InTe2 in P-3m1 (-0.5% equibiaxial strain in (10-10)) was studied in LDA, where its atomic volume equals 28.5 Å3/atom.

HgSnSe2 in Cm was studied in r2SCAN-L, where its atomic volume equals 30.4 Å3/atom.

ordered Ga0.5Al0.5As in P3m1 was studied in LDA, where its atomic volume equals 22.3 Å3/atom.

MoBaPO6 in P312 was studied in PBEsol, where its atomic volume equals 13.5 Å3/atom.

K2MoO4 in Fd-3m was studied in r2SCAN, where its atomic volume equals 17.5 Å3/atom. When K2MoO4 (C2/m) is measured, the volume is 18.21 Å³/atom (diffraction).

Within r2SCAN, Sc2YBN4 in Pmmm is found to have an atomic volume of 11.0 Å3/atom.

HfGe2SiO8 in Immm was studied in SevenNet-0+D3(BJ) (machine-learned potential), where its atomic volume equals 9.9 Å3/atom.

Within CHGNet 0.3.0 (machine-learned potential), CuSrSeF in P4/nmm (-0.75% equibiaxial strain in (001)) is found to have an atomic volume of 18.7 Å3/atom. Experiment gives unstrained CuSrSeF (P4/nmm) a volume of 18.25 Å³/atom (diffraction).

Within rev-vdW-DF2, HfNbS3Te in P3m1 (+0.75% uniaxial strain along [1-100]) is found to have an atomic volume of 22.2 Å3/atom.

Within PBEsol, MoW2Ta3 in Cmmm is found to have an atomic volume of 16.5 Å3/atom.

SiTe in Cmc21 (started as Cmc21) was studied in LDA, where its atomic volume equals 26.4 Å3/atom.

Within MACE-MPA-0 (machine-learned potential), Cd2CuHgTe4 in Pmm2 is found to have an atomic volume of 34.1 Å3/atom.

Al4Ga4P5As3 in Pmm2 (at 2 GPa) was studied in GFN1-xTB (tight binding), where its atomic volume equals 21.5 Å3/atom.

Sn2Nb3 in P4/mbm was studied in PET-OMat-S (machine-learned potential), where its atomic volume equals 20.2 Å3/atom.

Hf3ZrCu4 in P4/mmm was studied in MACE-MPA-0 (machine-learned potential), where its atomic volume equals 17.0 Å3/atom.

SnCr4 in I4/m was studied in OFR2, where its atomic volume equals 12.7 Å3/atom.

Within PBEsol, rock-salt InP in Fm-3m (+1.6% uniaxial strain along [110]) is found to have an atomic volume of 20.4 Å3/atom. Measurements on unstrained InP (F-43m) find a volume of 25.41 Å³/atom (diffraction).

Within HSE06, BiNi2GaO6 in R3 is found to have an atomic volume of 10.6 Å3/atom.

ZnTe in P6_3mc (input structure: variant 2 in space group P63mc) was studied in PBEsol+D3, where its atomic volume equals 27.0 Å3/atom. When ZnTe (F-43m) is measured, the volume is 28.22 Å³/atom (diffraction).

Within rev-vdW-DF2, Y2H2BrI3 in P-6m2 (ordered P3m1 structure with 15% unlike-atom pairs) is found to have an atomic volume of 25.2 Å3/atom.

Within HSE06, Pb3Mg2S3Se2 in Imm2 (at 2 GPa) is found to have an atomic volume of 23.5 Å3/atom.

Within MACE-MPA-0 (machine-learned potential), Al5CoCu4 in P4/mmm is found to have an atomic volume of 12.8 Å3/atom.

Ga2CoFe4 in R-3m was studied in MACE-MPA-0 (machine-learned potential), where its atomic volume equals 12.2 Å3/atom.

Within PBEsol, VP in I4_1md is found to have an atomic volume of 12.9 Å3/atom. When VP (P63/mmc) is measured, the volume is 13.62 Å³/atom (diffraction).